First-principles data

r2SCAN meta-GGA predicts that francium potassium bromide (FrK₃Br₄) in Cmmm has an average electron effective mass of 0.38 m0. r2SCAN meta-GGA gives ScPtAg₂ intermetallic in P4/mmm (P = 10 GPa) an a-axis length of 3.853 Å, a cell length c of 4.381 Å, a volumetric mass density of 11.63 g/cc, a nearest-neighbor distance averaged over all atoms of 2.725 Å and an average distance from the Ag site to its 12 nearest neighbors of 2.853 Å. DSH gives MgS in P42/mnm (+1% biaxial strain in the (110) plane) a calculated energy gap of 5.39 eV. r2SCAN meta-GGA predicts that Zn2SiO4-III in Pnma (+0.5% biaxial strain in the (010) plane) has an energy difference ΔE with respect to the unstrained lattice of 0.250 meV atom⁻¹ and a mean in-plane stress (negative in compression) of 0.639 GPa. HISS predicts that Sr4As2BrI in R-3m has a Debye temperature (elastic) of 210.6 K. GGA-PBEsol gives Ca4Mg2Te5S in C2/m an aggregate shear-wave velocity VS of 2.511 km/s and a Debye temperature (elastic) of 273.1 K. GGA-PBEsol predicts that rhodium nickel arsenide (RhNiAs) in F-43m has a resistivity ρ at 300 K of 13.6 μΩ cm. PET-MAD-S 1.6 (machine-learned potential) predicts that PbBe4SSe4 in I-4m2 has a mean atomic volume of 19.8 Å^3/atom. PET-OMat-S (machine-learned potential) gives strontium hafnium selenide (Sr₂HfSe₄) in Pbam (remark: without LO-TO splitting) an ω_max(Γ) of 202 cm-1. PET-OMAD-S (machine-learned potential) gives WRh₃ intermetallic in P6₃/mmc a mean atomic volume of 13.9 Å^3/atom. Measurements on it find a volume of 14.00 Å³/atom (diffraction). r2SCAN meta-GGA gives WB₄ (tungsten tetraboride) in P6₃/mmc (remark: without LO-TO splitting) an ω_max(Γ) of 961 cm-1. MACE-MPA-0 (machine-learned potential) predicts that Ti4AuAsO2 in P-6m2 (remark: doubtful: it relaxed to a cell whose proportions differ from the given one's by over 8%) has a C44 of 68.17 GPa, a Voigt-Reuss-Hill Poisson ratio ν_VRH of 0.375, a longitudinal wave velocity of the polycrystalline aggregate of 5.241 km/s, an aggregate shear-wave velocity VS of 2.347 km/s and a Debye temperature (elastic) of 334.2 K. GGA-PBEsol gives lithium strontium arsenide (LiSrAs) in P-6m2 an enthalpy of formation of -0.95 eV atom⁻¹. r2SCAN meta-GGA predicts that MgCN₂ (magnesium cyanamide) in Pnma has an enthalpy of formation of -0.75 eV atom⁻¹. When MgCN2 (R-3m) is measured, the formation enthalpy is -252.3 kJ/mol. rVV10 gives La₂I₅Br in Amm2 a bulk modulus K of 22 GPa. GW (G₀W₀@HSE06) gives Cs₂Pb₂BrCl₅ in Cm a calculated minimum direct energy gap of 5.342 eV. GGA-PBEsol gives scandium aluminum nitride (ScAl₂N₃) in I-4m2 an enthalpy of formation of -1.49 eV atom⁻¹. DFT-LDA predicts that BiSb₃S₄Br₄ in P1 (remark: doubtful: it includes the strain energy of another functional's geometry) has a SbSBr–BiSBr mixing energy (C2/m endmembers as reference) of -1.261 meV atom⁻¹. DFT-LDA gives Sn2Pb3Se2Te3 in R3m (-0.8% uniaxial strain along [1-100]) an energy difference ΔE with respect to the unstrained lattice of 0.331 meV atom⁻¹ and an axial stress under uniaxial loading (tensile positive) of -0.508 GPa. r2SCAN-L predicts that TiVC2 in P4/mmm has a mean atomic volume of 9.5 Å^3/atom. r2SCAN meta-GGA gives MgSeO in P2₁3 an enthalpy of formation of -1.44 eV atom⁻¹. HSE06 hybrid DFT predicts that Cd₅SSe₃Te in R3m (P = 8 GPa) has an a-axis length of 4.186 Å, a cell length c of 51.43 Å, a volumetric mass density of 6.119 g/cc, a nearest-neighbor distance averaged over all atoms of 2.542 Å, a minimum first-shell coordination distance d_min of Cd of 2.445 Å and a distance from Cd to its farthest first-shell neighbor of 2.707 Å. PET-MAD-S 1.6 (machine-learned potential) gives Au3Ag in Pmm2 an enthalpy of formation of -0.01 eV atom⁻¹. r2SCAN meta-GGA predicts that Cu₃Sb (tricopper antimonide) in P6₃/mmc has a phonon-limited basal-plane resistivity at 300 K of 20.41 μΩ cm, a phonon-limited electrical resistivity ρc at 300 K of 15.35 μΩ cm, an electron-phonon coupling constant λ of 0.395 and a mean free path le of conduction electrons at 300 K of 8.729 nm.